LuRh2As2 in P4/nmm by MACE-MPA-0 (machine-learned potential) (remark: doubtful: it relaxed to a cell whose proportions differ from the given one's by over 8%) => GH 14.54 GPa, VRH Young's modulus 41.96 GPa, second-order elastic constant C11 136.7 GPa, second-order elastic constant C12 124.7 GPa, second-order elastic constant C13 111.8 GPa, second-order elastic constant C33 133.3 GPa
ordered W₀.₅Mo₀.₅O₂ in Cm, #8, external pressure of 4.5 GPa by PBE+D3(BJ) => low-frequency dielectric constant 11
cubic BaTiO₃, under uniaxial strain of -1.6% in the [110] direction by SevenNet-l3i5 (machine-learned potential) => strain energy per atom 2.728 meV/atom, axial stress under uniaxial loading (tensile positive) -4.188 GPa
Al₂Ga₂SiO₈ in C2/m, #12, uniaxial strain ∥ [100]: +1.6%, transverse dimensions constant by DFT-LDA => electron effective mass m* 0.38 m_0
Ag₂ZnMn₃O₈ in R-3m, #166 by PBE+U => E_f -1.5 eV atom⁻¹
TiCo₂Al in P4/mmm, #123, under uniaxial strain of -2.4% in the [001] direction by GGA-PBEsol => density of states within about 0.2 eV of the Fermi energy 0.626 states/eV per atom, mean magnitude of the group velocity on the Fermi surface 3.160 10⁵ m/s, strain energy per atom 6.241 meV/atom, axial stress under uniaxial loading (tensile positive) -7.016 GPa
4H-SiC, +2.4% isotropic strain within the (0001) plane by GW (G0W0@PBE) => calculated bandgap 2.9 eV [measured: unstrained SiC (4H, P63mc): band gap = 3.26 eV (300 K)]
Hf2Zr5N7 in C2/m, +2.4% biaxial strain in the (010) plane by GGA-PBEsol => lattice parameter a 10.91 angstrom, cell length b 3.153 angstrom, lattice parameter c 9.846 angstrom, ρ 8.979 g/cm^3, average nearest-neighbor distance ⟨dNN⟩ 2.263 angstrom, shortest N–X distance (X in the first shell) 2.235 angstrom
Fe5CoNi2B8 in Pm, -2% uniaxial strain along [100] by GGA-PBEsol => lattice parameter a 5.132 angstrom, cell length b 3.027 angstrom, lattice parameter c 7.874 angstrom, ρ 7.357 g/cm^3, average nearest-neighbor distance ⟨dNN⟩ 1.952 angstrom, shortest Co–X distance (X in the first shell) 2.080 angstrom
HfCoGe2Si2 in R3m by AM05 => density of states within about 0.2 eV of the Fermi energy 0.270 states/eV per atom
CdI2-type HfS₂, +3% biaxial strain in (0001), no Poisson relaxation by HSE => calculated bandgap 2.0 eV [measured: unstrained HfS2 (1T layered, P-3m1): band gap = 2.0 eV]
calcite-type ScBO₃ in R-3c, #167 by WC => mean atomic volume 10 Å^3/atom [measured: volume = 9.93 Å³/atom (diffraction)]
B2 MgAu, external pressure of 10 GPa by PET-MAD-S 1.6 (machine-learned potential) => mean atomic volume 16 Å^3/atom [measured: MgAu (Pm-3m) at ambient pressure: volume = 17.48 Å³/atom (diffraction)]
Ti2TaNbN4 in R3m, +1.6% biaxial strain in the (0001) plane by LAK => density of states within about 0.2 eV of the Fermi energy 0.427 states/eV per atom
Nb₄GeC₃ in P-43m, #215 by r²SCAN => B0 167 GPa
Ti₂PdPtGeSi in Pmm2, #25 by GW (G0W0@PBE) => calculated bandgap 1.1 eV
ZrSiC2 in P63mc by GGA-PBEsol => electron effective mass m* 0.46 m_0
clausthalite (PbSe) by PET-OMAD-S (machine-learned potential) => B0 48 GPa [measured: bulk modulus = 50 GPa]
Al₃PAs₂ in Imm2, #44 by GGA-PBE => low-frequency dielectric constant 11
AgO₄I in I-42m, #121, +2.4% biaxial strain in (001), no Poisson relaxation by PBE+D3(BJ) (remark: doubtful) => average nearest-neighbor distance ⟨dNN⟩ 1.951 angstrom, shortest O–X distance (X in the first shell) 1.843 angstrom, largest O–ligand distance in the first coordination shell 1.843 angstrom
KF in Fm-3m, #225, external pressure of 8 GPa by GW (G0W0@PBE) => calculated bandgap 10.7 eV [measured: KF (rocksalt, Fm-3m) at ambient pressure: band gap = 10.9 eV (80 K, direct, Γ15(3/2)-Γ1 interband threshold, optical absorption)]
Pb2FeTaO6 in P4/mmm, +2.4% biaxial strain in the (001) plane by r²SCAN (remark: not the ground state; doubtful) => mean atomic volume 13 Å^3/atom
LiPbCrF₆ in P-31c, #163 by PBE+U => mean atomic volume 14 Å^3/atom
ordered In₀.₂₅Ga₀.₅Sc₀.₂₅N in P-42m, #111 by DFT-LDA => mean atomic volume 13 Å^3/atom